Simulation summary

Hf2TaS3Se3 (R3) was studied in HSEsol+SOC, where its theoretical bandgap equals 0.00 eV.

The (100) face of TaGeSb (P4/nmm) (5.6 Å thin film) was studied in DFT-LDA, where its theoretical bandgap equals 0.00 eV.

Within DFT-LDA, the (0001) face of Li2ZnSi (P6_3/mmc) (12.2 Å thin film) is found to have a theoretical bandgap of 0.00 eV.

The (10-10) surface of Ba2MgAu6Si (R-3m) (7.8 Å film) was studied in HSEsol, where its theoretical bandgap equals 0.00 eV.

LaYCu2S2Te2 (Pc) was studied in vdW-DF3-opt1, where its theoretical bandgap equals 0.45 eV.

BaSrBi4S12 (C2/m) was studied in rev-vdW-DF2, where its theoretical bandgap equals 0.19 eV.

SrTaNO2 (I4cm) was studied in TPSSh, where its theoretical bandgap equals 2.23 eV. Measurements on SrTaNO2 (alloy, I4/mcm) find a band gap of 2.11 eV.

Within evGW0@r2SCAN, MgCd2HgSe4 (I-42m) is found to have a theoretical bandgap of 1.69 eV.

Within r2SCAN meta-GGA, PdAuSn6Sb2 (C2) is found to have a theoretical bandgap of 0.00 eV.

The (11-20) face of HgZn4STe4 (R3m) (6.4 Å thin film) was studied in DFT-LDA, where its theoretical bandgap equals 1.69 eV.

Within HSEsol+SOC, Sr2AlO4 (I4/mmm) is found to have a theoretical bandgap of 0.00 eV.

GeSSe (Pccm) was studied in r2SCAN50, where its theoretical bandgap equals 4.64 eV.

Within HSE06 hybrid DFT, a (10-10) film of Zr6AlAs2 (about 13 Å thick (on the ordered crystal's own axes)) is found to have a theoretical bandgap of 0.00 eV.

The (10-10) face of CaHfN2 (R-3m) (9.4 Å thin film) was studied in WC, where its theoretical bandgap equals 0.00 eV.

Within TM, the (10-10) face of Rb2LiRhBr6 (P-3m1) (18.9 Å thin film) is found to have a theoretical bandgap of 1.74 eV.

The (110) surface of KNaPdSe2 (Cmc21) (14.3 Å film) was studied in HSE06 hybrid DFT, where its theoretical bandgap equals 0.16 eV.